Calculated properties

Within PBE0, NbI5 [P-1] is found to have a calculated E_gap of 2.39 eV. Experiment gives NbI5 (phase not stated) a band gap of 1.0 eV.
rock-salt LaN was studied in PBE0, where its calculated minimum direct energy gap equals 1.42 eV.
Within GLLB-SC, Y3Ga5O12 [Ia-3d] (on the r2SCAN structure) is found to have a calculated minimum direct energy gap of 6.31 eV. As measured, Y3Ga5O12 (Ia-3d) has a band gap of 6.6 eV (garnet, 298 K).
half-Heusler MnIrSn was studied in BEEF-vdW, where its a-axis lattice constant equals 6.199 Å. Experimentally, it has a = 6.182 Å (diffraction).
Within BEEF-vdW, with its ensemble's spread, PrH2 [Fm-3m] is found to have a heat of formation of -0.57 eV/atom. Measurements on PrH2 (Fm-3m) find a formation enthalpy of -47.4 kcal/mol (298 K).
CuInTe2 [I-42d] was studied in PBE0, where its T_D equals 205 K. In experiments on it, the Debye temperature is 195 K (calorimetric, specific heat).
In2Te3 [Imm2] was studied in GGA-PBE, where its calculated minimum direct energy gap equals 0.17 eV. In the lab, In2Te3 (F-43m) shows a smallest direct gap of 1.14 eV (298 K).
Zr3Al [Pm-3m] was studied in vdW-DF2, where its net magnetic moment μ equals 0.00 μ_B/atom.
ZnS2 [Pa-3] was studied in r²SCAN, where its cohesive energy (E_c) equals 2.97 eV/atom.
monazite-type SrSeO4 was studied in r²SCAN, where its V/N equals 14.6 Å³ per atom. In the lab, it shows a volume of 14.52 Å³/atom (diffraction).
Within rev-vdW-DF2, cyanospinel K2Cd(CN)4 is found to have a heat of formation of -0.08 eV/atom.
Within r²SCAN, MgAl2O4 spinel (using the r2SCAN-rVV10 relaxed structure) is found to have an optical dielectric constant of 2.90. In experiments on it, the electronic permittivity is 2.95 (square of refractive index, labelled sodium D line).